Calculated properties

## Cs2Pb2O3 (I213)
r2SCAN+rVV10 results
average volume per atom: 26.1 Å³/atom

## Bi2TeO6 (P21/c)
r2SCAN+D4 results
magnetic moment per atom: 0.00 μB per atom

## Cu3TiS4 (P-43m)
r2SCAN+rVV10 results
theoretical density: 3.88 g/cm³
cohesive energy (E_coh): 4.43 eV atom⁻¹
DOS at E_F: 0.862 per eV per atom

## NaH2Se(SeH) (P21)
r2SCAN meta-GGA results
magnetic moment per atom: 0.00 μB per atom

## BaSrMoO5 (Pna21)
r2SCAN meta-GGA results
theoretical electronic band gap: 2.88 eV

## K2Li2Be3F10 (P21212)
r2SCAN+rVV10 results
average volume per atom: 15.8 Å³/atom

## K3Na(SO4)2 (P-3m1)
r2SCAN+rVV10 results
average volume per atom: 14.7 Å³/atom
observed: volume = 14.59 Å³/atom (diffraction)

## GaGeSe (P-3m1)
r2SCAN+rVV10 results
ΔH_f: -0.44 eV atom⁻¹

## PdCu2Al6 (P-62m)
r2SCAN meta-GGA results
fraction of incident solar radiation absorbed by a flat surface: 27 %
localised surface plasmon Q factor (−ε_1/ε_2) for 532 nm light: 0.37
R at 532 nm: 66 %
light transmittance τ_v of a layer of thickness 10 nm under daylight illumination: 16 %

## Na3Sn (Pm-3m)
r2SCAN meta-GGA results
average volume per atom: 28.7 Å³/atom

## Ti3Mn3BP2 (P-62m)
r2SCAN meta-GGA results
ΔH_f: -0.89 eV atom⁻¹

## Li5AgAs2 (P-6m2)
HSE06 hybrid DFT results
ΔH_f: -0.68 eV atom⁻¹

## CaNi2Si2 (I4/mmm)
r2SCAN meta-GGA results
ω_p,min over all directions: 5.42 eV
maximum directional plasma frequency ω_p,max: 5.43 eV
r.m.s. velocity on the Fermi surface: 5.59 10⁵ m/s
ρλ product: 9.6 10⁻¹⁶ Ω m²
resistivity–mean free path product along the most favorable axis: 9.0 10⁻¹⁶ Ω m²
resistivity–mean free path product along the least favorable axis: 11.3 10⁻¹⁶ Ω m²

## Li2BaSrF6 (Fm-3m)
HSE06 hybrid DFT results
theoretical smallest direct gap: 9.09 eV

## NaAgMgTe2 (Pmc21)
HSE06 hybrid DFT results
theoretical electronic band gap: 1.95 eV

## Na2PtS2 (Cmc21)
r2SCAN+rVV10 results
remark: without LO-TO splitting
highest-frequency Γ mode without LO–TO splitting: 361 1/cm